Simulation summary

crystal  symmetry  theory  average volume per atom [A^3/atom]  lab value
Sc$_3$Zn$_3$Ga  Imm2  r2SCAN meta-GGA  18.4  -
NbNiCuZn  P4mm  r2SCAN meta-GGA  13.2  -
Be$_4$(P$_2$S$_6$)$_3$  C2/m  r2SCAN+rVV10  20.6  -
NaPtO(SO$_4$)  C2/c  r2SCAN meta-GGA  13.3  -
NaAgCl$_3$  R$\bar{3}$c  r2SCAN meta-GGA  23.6  -
NaCaSb  P$\bar{6}$2m  r2SCAN+rVV10  28.5  -
TlMnFeCl6  P312  r2SCAN+U+rVV10  27.1  -
Nb$_6$VRh  Pm$\bar{3}$  r2SCAN meta-GGA  17.2  -
MnNi$_{14}$Pt  Amm2  r2SCAN meta-GGA  11.1  -
YIrGa4  Cmcm  r2SCAN meta-GGA  17.9  -
FeZn$_2$Al  I$\bar{4}$m2  r2SCAN meta-GGA  13.2  -
BaBiP  Cmcm  r2SCAN+rVV10  31.9  -
ordered In$_{0.5}$Al$_{0.5}$Sb  R3m  r2SCAN+rVV10  31.8  -
Nb$_2$PdSn  Immm  r2SCAN meta-GGA  17.6  -
LaCuSe$_2$  P3m1  r2SCAN+rVV10  25.2  LaCuSe2 (P21/c): volume 23.06 Å³/atom (diffraction)
Ca$_2$PdSi$_3$  P6/mmm  r2SCAN meta-GGA  20.6  -
Mg$_2$Ir$_3$Sn  Cmmm  r2SCAN meta-GGA  15.4  -
ordered CuGe$_{0.75}$Si$_{0.25}$O$_3$  Pmm2  r2SCAN+U+rVV10  11.5  -
Li$_2$USn$_3$Se$_6$  C2/m  r2SCAN+rVV10  25.4  -
KIn$_2$PuBr$_6$  R3  r2SCAN+U  39.2  -
tin(II) oxide  I4/m  r2SCAN+rVV10  21.4  SnO (P4/nmm): volume 17.46 Å³/atom (diffraction)
Mn2PdAu9  P4/mmm  r2SCAN meta-GGA  17.0  -
Na$_2$NpI$_6$  R$\bar{3}$  r2SCAN+rVV10  39.3  -
Ca$_4$ScNb$_3$N$_8$  R$\bar{3}$m  r2SCAN meta-GGA  12.2  -
LaNi3Al2  P6/mmm  r2SCAN meta-GGA  15.6  -
BaLa8Ir5  C2/m  r2SCAN meta-GGA  34.0  -
Mg6VH16  Fm-3m  r2SCAN meta-GGA  8.9  -
BaScGa$_2$  P4/mmm  r2SCAN meta-GGA  25.1  -
AgGeTe2  Pmn21  r2SCAN+rVV10  29.2  -
Am$_2$ON  R$\bar{3}$m  r2SCAN meta-GGA  15.9  -
Ba$_2$Pu$_2$O$_7$  Imma  r2SCAN meta-GGA  16.9  -
BaMg  Imma  r2SCAN meta-GGA  41.1  -